Calculated properties

Formula	Space group	Case	Method	Remark	Heat of formation [eV/atom]	experiment
CdSnSbBi	R3m	-	GGA-PBEsol	-	0.1	-
rock-salt LaSb	Fm-3m	-	r²SCAN	doubtful: it includes the strain energy of another functional's geometry	-1.5	formation enthalpy -261.1 kJ/mol (300 K, direct-reaction isoperibol calorimetry)
NaInTe2	I4/mcm	-	GGA-PBEsol	-	-0.6	-
Si3C	Pmn2_1	-	PW91	doubtful: it includes the strain energy of another functional's geometry	0.1	-
CaPbHfTiO6	Pm	-	LDA	doubtful: it includes the strain energy of another functional's geometry	-3.2	-
ordered MoAs0.5P0.5	Pmn2_1	-	MACE-MPA-0 (machine-learned potential)	-	-0.4	-
CoPtNi	P4/nmm	-	GGA-PBEsol	-	0.0	-
ordered In0.5Al0.5P0.5As0.5	P3m1	-	GGA-PBE	-	-0.4	-
rutile-type zirconia	P4_2/mnm	-	LAK	doubtful: it includes the strain energy of another functional's geometry	-3.8	ZrO2 (baddeleyite, P21/c): formation enthalpy -1100.6 kJ/mol (298 K)
L10 PtFe	P4/mmm	-	AM05	doubtful: it includes the strain energy of another functional's geometry	-0.2	formation enthalpy -45.9 kJ/mol (give or take 0.02)
BaCl2 (barium chloride)	Pnma	-	PET-OMAD-S (machine-learned potential)	-	-2.6	formation enthalpy -859.39 kJ/mol (298 K)
AlBN2	R3m	-	r²SCAN	-	-1.1	-
NaLaZn3CdP4	Pm	-	GGA-PBEsol	-	-0.5	-
ordered BiBr0.5I0.5Cl2	-	ultrathin sheet	PBE+D3(BJ)	doubtful: it includes the strain energy of another functional's geometry	-1.0	-
ordered Mg0.5Cd0.5Sn0.5Ge0.5O3	R3	-	GGA-PBEsol	-	-1.8	-
ordered In0.5Ga0.5Se0.5Te0.5	R3m	ultrathin sheet, 1 layer	LDA	doubtful: it includes the strain energy of another functional's geometry	-0.3	-
Nb6Fe7	R-3m	-	optB86b-vdW	doubtful: it includes the strain energy of another functional's geometry	-0.1	-
PdTa2N3Br3	Cm	sheet, 1 layer	PBE+D3(BJ)	-	-0.4	-
pyrite-type palladium diarsenide	-	-	PET-OMat-S (machine-learned potential)	-	-0.3	-
4Hc-tantalum diselenide	-	-	PBE+D3(BJ)	-	-0.8	-
In4NP2As	R3m	-	GGA-PBE	-	0.0	-
ThNiIn	P-62m	-	MACE-MPA-0 (machine-learned potential)	-	-0.5	-
Ta2O5	Pmmn	-	revPBE	doubtful: it includes the strain energy of another functional's geometry	-2.7	Ta2O5 (β): formation enthalpy -489 kcal/mol, or -3.029 eV/atom (powder, 298.15 K, combustion bomb calorimetry)
W2MoS6	Cm	-	rev-vdW-DF2	doubtful: it includes the strain energy of another functional's geometry	-1.0	-